{"formula": "ordered As2S1.5Se1.5", "case": "ultrathin sheet", "xc": "r2SCAN+rVV10", "remark": "doubtful", "ionization potential [eV]": 5.45}
{"formula": "Ga2InBP4", "sg": "No. 156", "case": "lead at the indium position (PbIn), 1 in 4", "xc": "PET-OMat-S (machine-learned potential)", "substitution energy [eV]": 1.18}
{"formula": "Sn3HfSe6S2", "case": "ultrathin sheet", "xc": "r2SCAN", "remark": "doubtful: it includes the strain energy of another functional's geometry", "ΔE_mix vs. isostructural 2D HfSn3Se8 and 2D HfSn3S8 [meV/atom]": -0.614}
{"formula": "vacancy-ordered double perovskite Cs2SnCl6", "sg": "Fm-3m", "case": "(111) surface, 18.6 Å film", "xc": "LDA", "remark": "doubtful: it includes the strain energy of another functional's geometry", "surface energy γ [J/m²]": 0.12}
{"formula": "AuPt (110)", "sg": "No. 123", "case": "10.1 Å film", "xc": "PET-OMAD-S (machine-learned potential)", "surface energy γ [J/m²]": 1.63}
{"formula": "Ge2SiN4", "sg": "No. 11", "case": "carbon at the nitrogen position (CN) (site 3 of 4), 1 in 16", "xc": "PBE+D3(BJ)", "net spin magnetisation per cell [μ_B]": 0.999, "maximum local spin moment [μ_B]": 0.372}
{"formula": "ordered Ga0.2Al0.8As (100)", "sg": "No. 82", "case": "4.5 Å film", "xc": "HSE06", "remark": "doubtful: the step to a band edge, which was taken from another method's bands, may not hold here", "CBM depth below vacuum [eV]": 4.45}
{"formula": "zincblende Si0.5Ge0.5", "case": "neutral fluorine interstitial (F_i), 32-atom cell", "xc": "PBEsol", "largest host-atom relaxation distance [Å]": 0.828}
{"formula": "SrCa2Cu3O6", "sg": "P2/m", "xc": "PBE", "N(E) within ~0.4 eV of EF [states/eV per atom]": 0.199}
{"formula": "Ti4CN3", "sg": "No. 166", "case": "neutral missing titanium atom (VTi) (next to 3 C and 3 N), 32-atom cell, from the pure elements", "xc": "SevenNet-0 (machine-learned potential)", "formation energy E_f [eV]": 5.08}
{"formula": "Co2Sb (100)", "sg": "No. 129", "case": "3.7 Å film", "xc": "PBEsol", "E_vac − EF [eV]": 4.45}
{"formula": "HfSSe", "sg": "No. 10", "xc": "PBE+D3(BJ)", "computed widest gap in the density of states around EF [eV]": 0.381, "computed ε(lowest unoccupied) − ε(highest occupied) [eV]": 0.381}
{"formula": "wurtzite CdS", "sg": "P63mc", "xc": "HSE06@PBE", "computed bandgap energy [eV]": 1.98, "observed": "band gap 2.4 eV (bulk)"}
{"formula": "ordered Sn0.5Ge0.5Se", "sg": "No. 26", "case": "ultrathin sheet, 3 layers", "xc": "rev-vdW-DF2", "remark": "doubtful", "CBM depth below vacuum [eV]": 4.47}
{"formula": "Rh2S3", "case": "(0001) film, about 8 Å thick, with In for the outermost Rh", "xc": "rSCAN", "CBM depth below vacuum [eV]": 4.43}
{"formula": "NiIrMo6", "sg": "No. 200", "xc": "vdW-DF-cx", "V/N [Å^3/atom]": 14.8}
{"formula": "TiSe2 (titanium diselenide)", "case": "neutral missing selenium atom (VSe) in a sheet, 36-atom cell, Ti-rich", "xc": "PBE", "remark": "doubtful", "formation energy E_f [eV]": -0.21}
{"formula": "orthorhombic tin monosulfide (010)", "sg": "No. 62", "case": "8.1 Å film", "xc": "PBE", "surface energy γ [J/m²]": 0.33}
{"formula": "Ni6CoMn", "sg": "No. 123", "case": "neutral missing nickel atom (VNi) (next to 4 Co and 8 Ni), 32-atom cell, from the pure elements", "xc": "PBE", "remark": "doubtful: it includes the strain energy of another functional's geometry", "formation energy E_f [eV]": 1.60}
{"formula": "AlSi2TaO8", "sg": "No. 119", "case": "neutral oxygen interstitial (O_i), 24-atom cell, from the pure elements", "xc": "LDA", "formation energy E_f [eV]": 1.81}
{"formula": "IrLaGe3 (100)", "sg": "No. 107", "case": "4.5 Å film", "xc": "PBE", "mean NN distance [Å]": 2.632, "film thickness t from the outermost nuclear positions [Å]": 3.059, "shortest interatomic distance d_min [Å]": 2.482}
{"formula": "hexagonal FeTe", "sg": "P63/mmc", "xc": "PBEsol", "formation enthalpy [eV atom⁻¹]": -0.01}
{"formula": "face-centered cubic copper", "xc": "SevenNet-0 (machine-learned potential)", "V/N [Å^3/atom]": 11.8, "observed": "volume 11.60 Å³/atom (diffraction)"}
{"formula": "ordered CoGe0.5Si0.5 (001)", "sg": "No. 4", "case": "13.7 Å film", "xc": "PBE", "mean NN distance [Å]": 2.315, "film thickness t from the outermost nuclear positions [Å]": 12.98, "shortest interatomic distance d_min [Å]": 2.225}